Simulation summary

At the PET-OMat-S (machine-learned potential) level, CdGd3Mg2 (space group Cmmm) shows an atomic volume of 27.8 A^3/atom.
At the r2SCAN+D3(BJ) level, NbAuS3 (space group P2_1/m) shows a formation enthalpy of -0.77 eV per atom.
According to r2SCAN, Co2LaB2 (space group I4/mmm) has an atomic volume of 13.2 A^3/atom.
At the optB88-vdW level, Ti2MoGa2 (space group P4/mbm) (remark: doubtful: it includes the strain energy of another functional's geometry) shows a formation enthalpy of -0.32 eV per atom.
According to PBEsol, HgCdMg3SeTe4 (space group Cm) has a unit cell dimension a of 23.48 Å, a lattice constant b of 4.527 Å, a unit-cell parameter c of 6.317 Å, a crystal density of 5.008 g cm⁻³, a mean NN distance of 2.711 Å and a β angle of the conventional unit cell of 105.6 deg.
According to HSE06, Cu4RuTa (space group F-43m) has a DOS within ~0.2 eV of EF of 0.461 states/eV per atom.
According to HSE06, chalcopyrite silver gallium sulfide (space group I-42d) has an atomic volume of 21.7 A^3/atom. Measurements on it find a volume of 21.15 Å³/atom (diffraction).
According to r2SCAN, Al6O (space group R-3m) has an atomic volume of 21.5 A^3/atom.